First-principles data

Zr3FeSi3 (C2/m) by r²SCAN => formation energy of the most stable exchange antisite pair 1.80 eV
intermetallic Zr2Ti2Co2Al5 (#10) by r²SCAN => total magnetic moment per atom 0.00 μB per atom
NbS2ICl (#2), Zr at the Nb position (Zr_Nb) by r2SCAN+rVV10, against HSE06's band edges => distance of the deepest charge transition level from the closer band edge 0.78 eV, donor ionization energy ΔE_D from the conduction band edge 2.02 eV, acceptor ionisation energy (E_A − E_V) 1.53 eV, defect capture barrier E_b (classical) 1.37 eV, acceptor-related emission peak energy 1.25 eV
PbTi2SnO6 (Amm2) by r²SCAN => volume per atom 13.4 A^3/atom
CsBiSiS4 (#14) by r2SCAN+rVV10 => formation energy per atom -0.97 eV per atom
Cu4SnP10 (copper tin phosphide) (#160) by DD-r2SCANH with spin-orbit coupling => calculated band gap 0.92 eV
SrCu2GeS4 (#121) by HSE => volume per atom 20.7 A^3/atom [measured: SrCu2GeS4 (P32): volume = 20.81 Å³/atom (diffraction)]
InGe6Te8 (#148) by r2SCAN+rVV10 => exfoliation energy normalised by in-plane area 21.0 meV/Å², exfoliation energy without dispersion correction 7.25 meV/Å²
Ta63NbN64 (tantalum niobium nitride) (#225) by GGA-PBEsol => total magnetic moment per atom 0.00 μB per atom
In5Se (indium selenide) (#12) by RPBE (remark: relaxed again to a c axis 7% longer than its try's) => ΔE_H (RPBE) 0.41 eV, ΔE(*H) − ΔE(*OH) (GGA-RPBE) 0.33 eV
Ag2AlBSe4 (#82) by r2SCAN+rVV10 => volume per atom 21.5 A^3/atom
La17Sn6WO36 (P1) by r²SCAN (remark: the magnetic order is undecided) => total magnetic moment per atom 0.02 μB per atom
Nb2CrB2 (P4/mbm) by r²SCAN => bulk modulus B_0 267 GPa
Pd2Ge (I4/mmm) by r²SCAN => formation energy per atom -0.44 eV per atom
Zr3TiTa8N16 (Amm2), no spin by r²SCAN => formation energy per atom -1.43 eV per atom
8H-SiC (P63mc) by HSEsol => calculated band gap 2.60 eV [measured: band gap = 2.8 eV (8-layer polytype, optical)]
Ir3Ge2 (iridium germanide) (#63), (130) slab by r²SCAN (remark: on (130), next to Ir) => r2SCAN H2O* dissociation barrier 0.79 eV, r²SCAN co-adsorption energy of adjacent H2O fragments -0.85 eV, H2O dissociation TS energy (r2SCAN) -0.047 eV
Sr3Al3N5 (strontium aluminum nitride) (#2) by r²SCAN => D_calc 4.26 g/cm^3, energy above the convex hull of competing phases -3 meV per atom, cohesive energy 4.94 eV per atom
HfZr2N4 (hafnium zirconium nitride) (#122) by r²SCAN => total magnetic moment per atom 0.00 μB per atom
intermetallic Ho3Tl (#221) by r²SCAN (remark: 4f moments left out) => maximum atomic magnetic moment μ_max 0.37 Bohr magnetons, saturation magnetisation μ_0M_s 0.17 T, spin polarization ratio at the Fermi energy (absolute value) 43 %, FM stabilisation energy against the most favourable competing order 17 meV per magnetic atom
Ca2SbH(211) slab (#129) by r²SCAN => E_surf 0.67 J m⁻²
intermetallic Gd3Al2 (#136) by r²SCAN => average energy of a set of vacancies 1.70 eV
ordered PbHf0.75Ti0.25O3 (#6) by r²SCAN => energy of the self-trapped electron level below the conduction band edge 1.47 eV, energy gain on self-trapping of an excess electron 0.66 eV, self-trapping energy of a metal- or metalloid-centered electron polaron 0.66 eV
Ba3Nb5O15 (P4/mbm), (111) surface by r²SCAN => E_surf 1.06 J m⁻²
ordered TiGe0.5Si1.5 (#20), interstitial O (O_i) by r²SCAN => binding energy for single-O insertion 1.35 eV, volume change on inserting one O atom 10.7 Å^3, net spin moment change of the simulation cell after inserting one oxygen atom 0.00 Bohr magnetons
Ca3Fe2Zr2SiO12 (#142) by r2SCANh => band gap calculated with the r2SCANh hybrid functional 3.81 eV, difference between the direct and fundamental band gaps (r2SCANh) 0.00 eV
CaCrTi(PO4)3(10-14) slab (#161) by r2SCAN+U => E_surf 0.84 J m⁻²
intermetallic LaRuSn2 (#63) by r²SCAN => calculated band gap 0.00 eV
MgHf3N4 (magnesium hafnium nitride) (#166) by r²SCAN => formation energy per atom -1.80 eV per atom
Sr8Zr7MoO24 (strontium zirconium molybdenum oxide) (#2), (010) slab by r²SCAN => E_surf 1.43 J m⁻²
HfRuSi (hafnium ruthenium silicide) (#46), (231) slab by the study of adsorption in HSE06+D4 (starting from r2SCAN's structures) => energy of adsorption of hydrogen from D4-corrected HSE06 -1.36 eV
intermetallic Ti2IrGa3(11-20) slab (#194) by r²SCAN => work function 4.63 eV